{"compound": "Cu₅NiCo₂", "space_group": "No. 139", "method": "PBEsol", "calculated bandgap energy [eV]": 0.00}
{"compound": "Ba₄Sb₂O", "space_group": "No. 107", "method": "rev-vdW-DF2", "calculated bandgap energy [eV]": 0.60}
{"compound": "ordered SbSeBr₀.₂₅Cl₀.₇₅", "space_group": "No. 156", "system": "under uniaxial strain of -2.4% in the [1-100] direction", "method": "evGW@r²SCAN", "calculated bandgap energy [eV]": 1.65}
{"compound": "YHfAg4", "space_group": "Cmmm", "method": "HSE12s", "calculated bandgap energy [eV]": 0.00}
{"compound": "ordered Mg₀.₆Zn₀.₄S₀.₆Se₀.₄", "space_group": "No. 160", "system": "at p = 1 GPa", "method": "HSE06", "calculated bandgap energy [eV]": 3.20}
{"compound": "Ga₂AlAs₃", "space_group": "No. 119", "system": "at p = 1 GPa", "method": "TASK", "calculated bandgap energy [eV]": 2.13}
{"compound": "ordered Cs₀.₅Rb₀.₅AuTeSe₂", "space_group": "No. 5", "method": "HSE06", "calculated bandgap energy [eV]": 1.76}
{"compound": "ordered GaP₀.₈Sb₀.₂", "space_group": "No. 44", "system": "+0.5% (100) biaxial strain", "method": "DD-r²SCANH", "calculated bandgap energy [eV]": 1.41}
{"compound": "Mn₃Pt", "space_group": "No. 166", "method": "HISS", "calculated bandgap energy [eV]": 0.00, "lab value": "Mn3Pt (cubic L1_2, Pm-3m): band gap = 0 eV (metallic, no gap)"}
{"compound": "RbCO₃", "space_group": "No. 167", "method": "r2SCAN", "calculated bandgap energy [eV]": 0.00}
{"compound": "Ga3AlAsSb2P", "space_group": "Pm", "method": "HSE06", "calculated bandgap energy [eV]": 0.95}
{"compound": "RuAg", "space_group": "No. 123", "method": "WC", "calculated bandgap energy [eV]": 0.00}
{"compound": "CdGeP₂ (cadmium germanium phosphide)", "space_group": "No. 115", "system": "fixed ZnGeP₂ cell", "method": "HSE06", "calculated bandgap energy [eV]": 0.71, "lab value": "unstrained CdGeP2 (chalcopyrite, I-42d): band gap = 1.72 eV (298 K, direct)"}
{"compound": "InAl₂N₃", "space_group": "No. 44", "system": "+3.6% (001) biaxial strain, out-of-plane dimension fixed", "method": "PBEsol", "calculated bandgap energy [eV]": 1.50}
{"compound": "ZrIr₂SSe₅", "space_group": "No. 8", "method": "rVV10", "calculated bandgap energy [eV]": 0.00}
{"compound": "VW2MoSi8", "space_group": "Cmmm", "method": "HSE06", "calculated bandgap energy [eV]": 0.00}